Computed values

According to DFT (PBEsol), zinc-blende silicon carbide (under uniaxial strain of -1% in the [001] direction) has a K_0 of 226 GPa. Experiment gives unstrained SiC (zinc-blende (B3, 3C), F-43m) a bulk modulus of 221 GPa (powder, 300 K, in situ synchrotron XRD).
At the DFT (PBEsol) level, face-centered tetragonal indium shows a K_0 of 45 GPa. Experimentally, it has a bulk modulus of 41.9 GPa.
According to DFT (PBEsol), BeAl2Rh3 (P-3m1, trigonal) has a K_0 of 216 GPa.
At the PET-OMAD-S (machine-learned potential) level, Mg2SiGeO6 (R3) shows a K_0 of 184 GPa.
According to PET-OMAD-S (machine-learned potential), zvyagintsevite (Pd3Pb) has a K_0 of 143 GPa.
At the PET-OMAD-S (machine-learned potential) level, ordered Ge0.25Si0.75 (P3m1, trigonal) shows a K_0 of 83 GPa.
According to PET-OMAD-S (machine-learned potential), CuAu-ordered In0.5Ga0.5Sb has a K_0 of 43 GPa.
According to DFT (PBEsol), Heusler YCu2In (Fm-3m, cubic) has a K_0 of 98 GPa.
According to DFT (PBEsol), HfTaNbC3 (I4mm, tetragonal) has a K_0 of 307 GPa.
At the DFT (PBEsol) level, wurtzite AlN (P63mc) (at 5 GPa) shows a K_0 of 221 GPa. In the lab, AlN (wurtzite, P63mc) at ambient pressure shows a bulk modulus of 202 GPa.
According to DFT (PBEsol), zinc-blende InP (F-43m) has a K_0 of 67 GPa. When it is measured, the bulk modulus is 72.3 GPa (zincblende, 300 K, derived from measured elastic stiffnesses).
According to SevenNet-l3i5 (machine-learned potential), IrPtNiAl3 (P4mm, tetragonal) has a K_0 of 188 GPa.